Simulation summary

An aluminum substitutional on silicon (next to 4 Hf, 2 Si and 3 Ti) in ordered Hf0.5Ti0.5Si (P21/m) (x_Al = 12.5%) was studied in PBE, where its density of states within about 0.4 eV of the Fermi energy equals 0.409 states/eV per atom.
Within optB88-vdW, a (11-20)-oriented surface of sudburyite (PdSb) (6.1 Å thick) (remark: doubtful: it includes the strain energy of another functional's geometry) is found to have a γ_surf of 1.00 J/m².
the beta-SbO2(001) surface (14.3 Å thick) was studied in MACE-MPA-0 (machine-learned potential), where its γ_surf equals 1.19 J/m².
A cobalt substitutional on nickel (next to 3 In, 2 Ni and 3 Sb) in In2Ni3Sb2 (Cm) (x_Co = 6.67%) was studied in PBEsol, where its density of states within about 0.4 eV of the Fermi energy equals 0.523 states/eV per atom.
Within PBE+D3(BJ), neutral interstitial niobium in NbSeTe (P3m1) (simulation box of 36 atoms) is found to have a maximum host-atom displacement Δr_max of 0.178 angstrom.
PtNi3Ti4Si4 (P-43m) was studied in PBE, where its electron effective mass equals 0.86 mₑ.
Within r²SCAN, the Sn7S2Se5(110) surface (C2/m) (8.1 Å thick) is found to have a conduction band minimum below the vacuum level of 4.04 eV.
The (110) surface of B2 MgAu (Pm-3m) (6.9 Å film) was studied in PBE (remark: doubtful: it includes the strain energy of another functional's geometry), where its γ_surf equals 0.78 J/m².
A substitutional niobium impurity in Cu (substitution level 1/27) was studied in SevenNet-l3i5 (machine-learned potential), where its energy of substitution equals 0.57 eV.
Measurements on BiNa3 (P63/mmc) find a formation enthalpy of -45.5 kcal/mol (hexagonal, 298 K). Within LAK, hexagonal BiNa3 (P63/mmc) (remark: doubtful: it includes the strain energy of another functional's geometry) is found to have an E_f of -0.41 eV atom⁻¹.
Within PBEsol, the (111) surface of AcH2 (Fm-3m) (10.1 Å film) is found to have a work function Φ of 2.51 eV.
Within r²SCAN, the TiSiGe(110) surface (F222) (8.4 Å thick) is found to have a work function Φ of 4.01 eV.
The (11-20) surface of SrSi2 (P-3m1) (9.9 Å film) was studied in PBE (remark: doubtful: it includes the strain energy of another functional's geometry), where its γ_surf equals 0.55 J/m².
A neutral zirconium-on-vanadium antisite defect in C15 V2Zr (24-atom simulation cell, V-rich chemical potentials) was studied in r²SCAN, where its energy of formation equals 0.27 eV.
A fluorine substitutional on oxygen (next to 1 Hf and 2 Zr) in ordered Hf0.5Zr0.5O2 (I-4m2) (x_F = 5%) was studied in PBEsol, where its cell parameter a equals 4.021 angstrom, its unit-cell parameter c equals 10.50 angstrom, its doped-site bond distance d_avg, averaged over the 3 nearest neighbours equals 2.222 angstrom and its relative change in mean atomic volume equals 0.671 %.
Within r²SCAN, Sn2SiGeO8 (Pmmm) is found to have a θD^el of 661.5 K.
Within PBE, the rutile TiO2(100) surface (7.0 Å thick) is found to have an average nearest-neighbor distance of 1.883 angstrom, a film thickness (nucleus to nucleus) of 6.535 angstrom and a separation of the closest pair of atoms of 1.855 angstrom.
A neutral Sb vacancy (site 2 of 2) in Al3As2Sb (P3m1) (36-atom cell, from the pure elements) was studied in RPBE+D3 (remark: doubtful: it includes the strain energy of another functional's geometry), where its energy of formation equals 3.08 eV.
A thin (11-20)-oriented layer of CaSi2 (approximately 8 Å thick) was studied in PBE, where its work function Φ equals 3.80 eV.
Within PBE, AlVC2 (P3m1) is found to have a density of states within about 0.4 eV of the Fermi energy of 0.330 states/eV per atom.
The neutral nitrogen vacancy in AlTi2N MAX phase (simulation box of 32 atoms) was studied in PBE, where its density of states within about 0.4 eV of the Fermi energy equals 0.560 states/eV per atom.
As measured, CdO (Fm-3m) has a bulk modulus of 150 GPa (powder, high-pressure X-ray diffraction). Within MACE-MPA-0 (machine-learned potential), rocksalt CdO is found to have a bulk modulus B of 123 GPa.
Within PBE, the (11-20) surface of WMoC (R3m) (7.5 Å film) is found to have an average nearest-neighbor distance of 2.061 angstrom, a film thickness (nucleus to nucleus) of 6.066 angstrom and a separation of the closest pair of atoms of 1.978 angstrom.
A germanium substitutional on gallium in AlGaInBSb4 (Cm) (substitution level 1/4) was studied in r²SCAN, where its energy of substitution equals 0.93 eV.